Simulation summary

With PBEsol+DMFT, we obtain for IrRh2Pt (I-4m2) a computed bandgap of 0.00 eV.
With HSE, we obtain for zircon-type scandium phosphate (I4₁/amd, no. 141) a computed bandgap of 6.62 eV. When it is measured, the band gap is 7.2 eV.
With HSE, we obtain for Hf₃ZrC₂N₂ (Cmmm, no. 65) a computed bandgap of 0.00 eV.
Calculations on SiO₂ (silica) (C222₁, no. 20) (pressure: 6 GPa) with GGA-PBEsol yield a computed bandgap of 5.79 eV. As measured, SiO2 (quartz, P3121) at ambient pressure has a band gap of 9.0 eV (approximate).